DFT results

- CrB-type ScSi: r²SCAN mean atomic volume 18.1 Å3/atom
- BiSe2 (C2/m): optB86b-vdW mean atomic volume 27.6 Å3/atom
- Ga2Mg3S6 (R3): r²SCAN mean atomic volume 23.1 Å3/atom
- Al2Cr3B2 (Cmmm), spin-unpolarized: r²SCAN mean atomic volume 10.4 Å3/atom
- LiNbO3-type TiMgO3 (R3c): r²SCAN mean atomic volume 10.2 Å3/atom; vs lab value: TiMgO3 (R-3): volume = 10.25 Å³/atom (diffraction)
- Ag2Pt3Ba (P6/mmm): r²SCAN mean atomic volume 20.2 Å3/atom
- Zn17Th2 (R-3m): r²SCAN mean atomic volume 15.9 Å3/atom; vs lab value: volume = 16.35 Å³/atom (diffraction)
- AlGa2N3 (Cmc2_1): r2SCAN+rVV10 mean atomic volume 11.0 Å3/atom
- Lu2S3 (Fddd), spin-unpolarized: r²SCAN mean atomic volume 24.0 Å3/atom
- Th2Dy (P-3m1): r²SCAN mean atomic volume 32.1 Å3/atom
- FeTc3Sc2 (P6_3/mmc): r²SCAN mean atomic volume 16.3 Å3/atom
- Na4NpO5 (I4/m): r2SCAN+U mean atomic volume 12.9 Å3/atom; vs lab value: volume = 13.10 Å³/atom (298 K, diffraction)